Task: estimate the SCAN result for Li3Zn2 (R-3m).
Answer: calculated band gap 0.00 eV

Task: estimate the PBEsol result for MoW<sub>2</sub>Ge<sub>3</sub>Si<sub>3</sub> (I4mm) ((001) plane strained biaxially by +1%).
Answer: calculated band gap 0.00 eV

Q: What does LDA give for PtSn<sub>3</sub>Se<sub>8</sub> (C2/m) ((001) plane strained biaxially by -0.5%)?
A: The calculated band gap is 0.29 eV.

Q: What does HSE06@PBE give for Y2TaNbO8 (C2) (+3% uniaxial strain along [010])?
A: The calculated band gap is 5.67 eV.

Task: estimate the HSE06@PBE result for a free-standing 2D crystal of HfSSe.
Answer: calculated band gap 1.53 eV

Q: What does r2SCAN give for Zr3CN (R-3) (+1.6% uniaxial strain along [0001])?
A: The calculated band gap is 0.00 eV.

When GeBi4Te7 (P-3m1) is measured, the band gap is 0.21 eV (powder, temperature dependence of resistivity in the intrinsic region).
Task: estimate the HSE06@PBE result for GeBi<sub>4</sub>Te<sub>7</sub> (P-3m1).
Answer: calculated band gap 0.66 eV

Q: What does HSE06@PBE give for Pb<sub>2</sub>SnSeTe<sub>2</sub> (Imm2)?
A: The calculated band gap is 0.95 eV.

Task: estimate the r2SCAN result for GaIn<sub>4</sub>PSb<sub>4</sub> (Cm) ((010) plane strained biaxially by +1%).
Answer: calculated band gap 0.00 eV

Experimentally, SrS2 (C2/c) has a band gap of 2.47 eV (nanostructure, diffuse reflectance).
Task: estimate the WC result for SrS<sub>2</sub> (I4/mmm).
Answer: calculated band gap 1.33 eV

Q: What does r2SCAN give for Cd3MgSe4 (R-3m)?
A: The calculated band gap is 0.49 eV.

Experiment gives Zn2MgO3 (alloy, P63mc) a band gap of 3.99 eV (film, optical transmission).
Q: What does SCAN give for Zn<sub>2</sub>MgO<sub>3</sub> (P3m1) ((0001) plane strained biaxially by -2%)?
A: The calculated band gap is 1.69 eV.

Task: estimate the HSE06@PBE result for Ge3N4 (P31c).
Answer: calculated band gap 3.71 eV

Q: What does rSCAN give for Pt2Si (I4/mmm) (+0.5% uniaxial strain along [001])?
A: The calculated band gap is 0.00 eV.

Task: estimate the HSEsol result for NbTaO<sub>5</sub> (Pm) (+2% uniaxial deformation along [001]).
Answer: calculated band gap 3.48 eV

Q: What does SCAN give for Mn2GaAlIn2 (P4mm) (remark: not the ground state)?
A: The calculated band gap is 0.00 eV.